Simulation summary

When AgCuAl2S4 in I-42m is calculated with DFT (PBEsol) (remark: without LO-TO splitting), the ω<sub>max</sub>(Γ) is 445 cm⁻¹.
We ran DFT (PBEsol) on Zr<sub>2</sub>Cu<sub>2</sub>GeSiAs<sub>2</sub> in P-4m2, no. 115 (remark: without LO-TO splitting) and found that its ω<sub>max</sub>(Γ) is 301 cm⁻¹.
We ran HSE06 hybrid DFT on Li4OBr2 in I4/mmm (remark: without LO-TO splitting) and found that its ω<sub>max</sub>(Γ) is 534 cm⁻¹.
When Sc<sub>2</sub>Se<sub>2</sub>Te in R-3m, no. 166 is calculated with r²SCAN+rVV10 (remark: without LO-TO splitting), the ω<sub>max</sub>(Γ) is 276 cm⁻¹.
When Na<sub>2</sub>CsNbO<sub>4</sub> in I-42m, no. 121 is calculated with DFT (PBEsol) (remark: without LO-TO splitting), the ω<sub>max</sub>(Γ) is 799 cm⁻¹.
When TaCu2 in I4/mmm is calculated with r2SCAN meta-GGA (remark: without LO-TO splitting), the ω<sub>max</sub>(Γ) is 227 cm⁻¹.
When CaMg<sub>2</sub>H<sub>6</sub> in P4/mmm, no. 123 is calculated with r²SCAN+D3(BJ)-ATM (remark: without LO-TO splitting), the ω<sub>max</sub>(Γ) is 1804 cm⁻¹.
We ran HSE06 hybrid DFT on Y3AuZn2 in P-3m1 (remark: without LO-TO splitting) and found that its ω<sub>max</sub>(Γ) is 162 cm⁻¹.
We ran HSE06 hybrid DFT on Ir<sub>2</sub>PtNi in I-4m2, no. 119 (remark: without LO-TO splitting) and found that its ω<sub>max</sub>(Γ) is 238 cm⁻¹.
We ran PET-OMAD-S (machine-learned potential) on LaAgCdP<sub>2</sub> in P3m1, no. 156 (remark: without LO-TO splitting) and found that its ω<sub>max</sub>(Γ) is 275 cm⁻¹.
When PbLa<sub>2</sub>SnO<sub>6</sub> in R3, no. 146 is calculated with DFT (PBEsol) (remark: without LO-TO splitting), the ω<sub>max</sub>(Γ) is 554 cm⁻¹.
When Sr<sub>2</sub>K<sub>2</sub>AsPO<sub>8</sub> in Amm2, no. 38 (fixed Sr<sub>2</sub>Ag<sub>2</sub>AsPO<sub>8</sub> cell) is calculated with DFT (PBEsol) (remark: without LO-TO splitting), the ω<sub>max</sub>(Γ) is 1089 cm⁻¹.
We ran SevenNet-l3i5 (machine-learned potential) on ZnNi<sub>2</sub>Ga in P4/mmm, no. 123 (remark: doubtful: it relaxed to a cell whose proportions differ from the given one's by over 8%; without LO-TO splitting) and found that its ω<sub>max</sub>(Γ) is 232 cm⁻¹.
When Cs2ZnTiTe4 in I-42m is calculated with r2SCAN meta-GGA (remark: without LO-TO splitting), the ω<sub>max</sub>(Γ) is 269 cm⁻¹.
We ran rVV10 on 4H-SnS<sub>2</sub> ([1-100], [11-20] shear strain component = +2.25%) (remark: without LO-TO splitting) and found that its ω<sub>max</sub>(Γ) is 330 cm⁻¹. Measurements on unstrained SnS2 (P-3m1) find a highest zone-centre phonon of 339 cm⁻¹ (single crystal, room-temperature far-infrared reflectivity).
When Cs3AuI2 in I4/mmm is calculated with DFT-LDA (remark: without LO-TO splitting), the ω<sub>max</sub>(Γ) is 83 cm⁻¹.
We ran r2SCAN meta-GGA on Cu4Si in I4/m (remark: without LO-TO splitting) and found that its ω<sub>max</sub>(Γ) is 277 cm⁻¹.
We ran r²SCAN+D3(BJ) on CaZrP<sub>2</sub>O<sub>8</sub> in C2/m, no. 12 (remark: without LO-TO splitting) and found that its ω<sub>max</sub>(Γ) is 1222 cm⁻¹.
When Pt3Se4Te2 in P-3m1 is calculated with r²SCAN+rVV10 (remark: without LO-TO splitting), the ω<sub>max</sub>(Γ) is 221 cm⁻¹.
We ran SevenNet-0 (machine-learned potential) on In2Al3As3Bi2 in Imm2 (remark: without LO-TO splitting) and found that its ω<sub>max</sub>(Γ) is 306 cm⁻¹.
When CaZn<sub>3</sub>O<sub>4</sub> in P-43m, no. 215 is calculated with rigid-ion Morse (force field) (remark: without LO-TO splitting), the ω<sub>max</sub>(Γ) is 646 cm⁻¹.
We ran r2SCAN meta-GGA on LaCdSi in I41md (on the lattice of LaAgSi) (remark: without LO-TO splitting) and found that its ω<sub>max</sub>(Γ) is 332 cm⁻¹.
When BeCu<sub>2</sub>SnTe<sub>4</sub> in I-4, no. 82 (-1.6% axial strain in the [100] direction) is calculated with r2SCAN meta-GGA (remark: without LO-TO splitting), the ω<sub>max</sub>(Γ) is 424 cm⁻¹.
We ran DFT (PBEsol) on BaY2O4 in Cmcm (remark: without LO-TO splitting) and found that its ω<sub>max</sub>(Γ) is 576 cm⁻¹.